Compound, Symmetry, Case, Theory, Remark, Result, expt.
Ca6Si2O, "Fm-3m, No. 225", -, vdW-DF-cx, doubtful: it includes the strain energy of another functional's geometry, E_form -1.1 eV atom⁻¹, -
VNi5, "P-62m, No. 189", -, PET-OMat-S (machine-learned potential), -, E_form -0.1 eV atom⁻¹, -
Ba3STe2, "P-3m1, No. 164", -, DFT-PBEsol, -, θD from the mean sound velocity 196.1 K, -
Zn3SnO, "Pm-3m, No. 221", -, DFT-HSE06, -, calculated energy band gap 0.0 eV, -
Ru2W3C2N3, "P-6m2, No. 187", -, DFT (LDA), -, net magnetization 0.0 Bohr magnetons per atom, -
Cu2CdSnS2TeSe, "P1, No. 1", -, DFT-HSE06, -, calculated energy band gap 0.9 eV, -
NbTeSe4, "C2/c, No. 15", -, HISS, -, calculated energy band gap 0.0 eV, -
NaAlVO4, "I-4, No. 82", -, HSEsol, -, net magnetization 0.1 Bohr magnetons per atom, -
MgCu2SiTe3Se, "Cm, No. 8", -, MS0, doubtful, electron band mass 0.34 m0, -
ordered Mg0.5Cd0.25Zn0.25Se, "P-4m2, No. 115", -, MACE-MPA-0 (machine-learned potential), -, E_form -1.0 eV atom⁻¹, -
LuTi2Al3Ga, "Fmm2, No. 42", -, DFT-r2SCAN, -, calculated energy band gap 0.0 eV, -
Rb2NaLiZn2O4, Cm, -, DFT-r2SCAN, -, "orientationally averaged electronic relative permittivity εr,∞ 3.278; orientationally averaged refractive index in the long-wavelength limit 1.810", -
ordered Cs0.2Rb0.8I0.2Cl0.8, "Imm2, No. 44", -, PET-OMAD-S (machine-learned potential), -, E_form -1.9 eV atom⁻¹, -
Ga2S2Se, "I41md, No. 109", -, DFT-r2SCAN, -, V/N 25 A^3/atom, -
TlGa4AlP6, P3m1, -, DFT (LDA), -, hole conductivity effective mass (directional harmonic mean) 0.248 m0, -
NaScO2, "P63/mmc, No. 194", -, DFT-r2SCAN, without LO-TO splitting, highest-frequency Γ mode without LO–TO splitting 633 1/cm, -
RbOsF6, "R-3m, No. 166", -, MGGAC, -, calculated energy band gap 2.3 eV, -
Li2SrPbSb2, "P-3m1, No. 164", -, DFT-PBEsol, -, hole conductivity effective mass (directional harmonic mean) 0.224 m0; Hill-averaged shear modulus GH 27.52 GPa; isotropic Young's modulus in the Voigt–Reuss–Hill (VRH) scheme 66.54 GPa; C11 80.53 GPa; C12 18.13 GPa, -
BaSrCa2Sb2O, "I4mm, No. 107", under biaxial strain of -2.4% in the (001) plane, rSCAN, -, V/N 28 A^3/atom, -
In2Al2As3Bi, Amm2, -, r2SCAN0, -, calculated energy band gap 0.7 eV, -
ScHfSb, "P4/nmm, No. 129", -, DFT-r2SCAN, -, density 8.368 g cm⁻³; ⟨dNN⟩ 2.953 Å; lattice parameter a 4.200 Å; unit-cell parameter c 7.767 Å; Sb-site bond length averaged over the 9 nearest neighbours 3.007 Å, -
Zn2SnSe4, P-42m, -, DFT-r2SCAN, -, lattice parameter a 5.668 Å; unit-cell parameter c 5.571 Å; density 5.245 g cm⁻³; ⟨dNN⟩ 2.480 Å; average distance between Se and its 3 nearest neighbours 2.497 Å, -
In4Al3P6As, "R3m, No. 160", -, DFT-r2SCAN, -, V/N 24 A^3/atom, -
Ti3Cu4, I4/mmm, -, r2SCAN+rVV10, -, N(E) within ~0.2 eV of EF 0.396 states/eV per atom; DOS spin polarization near EF -5.21 %; largest atomic spin magnetic moment 0.379 Bohr magnetons, "ordered moment = 0.17 μB (single crystal, for Ti, 5 K, single-crystal neutron diffraction)"
CaPb2SnTe4, "P4/mmm, No. 123", -, DFT-r2SCAN, -, hole conductivity effective mass (directional harmonic mean) 0.147 m0, -
ordered Ta0.25Nb0.75VAl, "Pmm2, No. 25", under biaxial strain of -0.5% in the (001) plane, DFT-r2SCAN, without LO-TO splitting, highest-frequency Γ mode without LO–TO splitting 525 1/cm, -
La4Rh4AgAu, C2/m, -, PET-OMat-S (machine-learned potential), -, Hill-averaged shear modulus GH 16.78 GPa; isotropic Young's modulus in the Voigt–Reuss–Hill (VRH) scheme 46.78 GPa; Γ-point frequency of the computational cell's topmost phonon branch 174.3 1/cm; ΔE_mix vs. Cmmm La2Rh2Au and Cmmm La2Rh2Ag 0.907 meV per atom; isotropic Poisson ratio (VRH) 0.394; aggregate compressional wave velocity VP 3.283 km s⁻¹, -
Cu3Ir4Ge2, "P-3m1, No. 164", -, MACE-MPA-0 (machine-learned potential), -, Hill-averaged shear modulus GH 57.96 GPa; isotropic Young's modulus in the Voigt–Reuss–Hill (VRH) scheme 160.9 GPa; C11 360.6 GPa; C12 217.9 GPa; C13 174.2 GPa; C33 315.2 GPa, -
LiI, "P-3m1, No. 164", -, PET-OMat-S+D3(BJ) (machine-learned potential), -, V/N 31 A^3/atom, LiI (Fm-3m): volume = 27.00 Å³/atom (diffraction)
MoIr3, "Pm-3m, No. 221", -, BLYP, -, V/N 15 A^3/atom, MoIr3 (P63/mmc): volume = 14.29 Å³/atom (diffraction)
Ba2ZrNbO6, "Fm-3m, No. 225", at a pressure of 6 GPa, DFT-PBEsol, -, EPC constant λ 0.174; average distance an electron travels between collisions at 300 K 17.09 nm, -
TlBiSTe, "R3m, No. 160", -, vdW-DF3-opt2, doubtful: it includes the strain energy of another functional's geometry, E_form -0.4 eV atom⁻¹, -